Calculations on ZrSiC2 (R3m) (+2.25% uniaxial strain along [0001]) with DFT-PBEsol yield an energy relative to the unstrained structure of 6.389 meV/atom and a uniaxial stress (tension positive) of 6.913 GPa. Calculations on tetragonal FePd₃ (P4/mmm) with PET-OMat-S (machine-learned potential) (remark: not the ground state; without LO-TO splitting) yield a highest-frequency Γ mode without LO–TO splitting of 245 cm⁻¹. With DFT-PBE, we obtain for trigonal Ta₂V₃CN₄ (P3m1) (-1.2% (101̄0) biaxial strain) a unit cell dimension c of 13.57 Å, a calculated density of 10.09 g/cm3, a mean nearest-neighbour distance of 2.103 Å, a minimum first-shell distance around V of 2.067 Å, a first-shell V bond distance (max.) of 2.138 Å and a (101̄0) out-of-plane strain of 0.656 %. With DFT-PBEsol, we obtain for hexagonal Co₄PtGe (P6̄m2) a volume of 11.9 Å^3/atom. Calculations on a 2D sheet of CrTe₂ (uniaxial ε = +1.6% along the shortest lattice translation) with DFT-PBE yield an average DOS within approximately ±0.2 eV of the Fermi level of 0.587 states/eV per atom, a spin polarisation near the Fermi level of 67.46 % and a largest atomic spin magnetic moment of 2.699 μ_B. Calculations on cubic ordered Si₀.₅Ge₀.₅O₂ (F4̄3m) with rigid-ion Morse (force field) yield a volume of 18.9 Å^3/atom. Calculations on monoclinic ordered InP₀.₇₅As₀.₂₅ (Cm) (+1% (010) biaxial strain) with GFN1-xTB (tight binding) yield an energy relative to the unstrained structure of 1.657 meV/atom and an average in-plane stress (σxx + σyy)/2 (tensile > 0) of 1.007 GPa. With DFT-PBEsol, we obtain for Pd2CoNiO4 (C2/m) a magnetic moment per atom of 0.10 μB/atom. Calculations on trigonal HfSiCSn (P3m1) with MACE-MPA-0 (machine-learned potential) yield a lowest zone-center optical phonon frequency (negative if imaginary) of -49.49 cm⁻¹. Calculations on trigonal In₃Te₂S (P3̄m1) with MACE-MPA-0 (machine-learned potential) yield a volume of 28.3 Å^3/atom. When LaRu3Si2 (P63/m) is measured, the volume is 16.55 Å³/atom (diffraction). Calculations on hexagonal LaRu₃Si₂ (P6/mmm) with SevenNet-l3i5 (machine-learned potential) yield a volume of 16.9 Å^3/atom. With DFT (LDA), we obtain for orthorhombic MgAg₂ (Immm) (uniaxially strained by -0.75% along [001]) a first-shell Mg bond distance (max.) of 3.024 Å and an average strain perpendicular to the loading direction of 0.303 %. Calculations on CaZrPd4P4 (C2/m) (-1% biaxial strain in the (100) plane) with DFT-r2SCAN yield a unit-cell parameter a of 10.82 Å, a cell parameter along the b axis of 3.967 Å, a unit cell dimension c of 8.006 Å, a calculated density of 7.077 g/cm3, a mean nearest-neighbour distance of 2.418 Å and a minimum first-shell distance around Ca of 3.073 Å. Calculations on 1T-HfS2 (P-3m1) (+2% uniaxial strain along [11-20]) with HSE06@PBE yield a theoretical direct band gap of 2.763 eV. With EAM (force field), we obtain for orthorhombic TiTaCo₃Al₃ (Pmm2) (remark: doubtful: it relaxed to a cell whose proportions differ from the given one's by over 8%) a lowest zone-center optical phonon frequency (negative if imaginary) of 87.98 cm⁻¹. As measured, SnS2 (berndtite, P-3m1) has a formation enthalpy of -36.7 kcal/mol. Calculations on cubic SnS₂ (Fd3̄m) with r2SCAN+D3(BJ) yield a heat of formation of -0.60 eV atom⁻¹.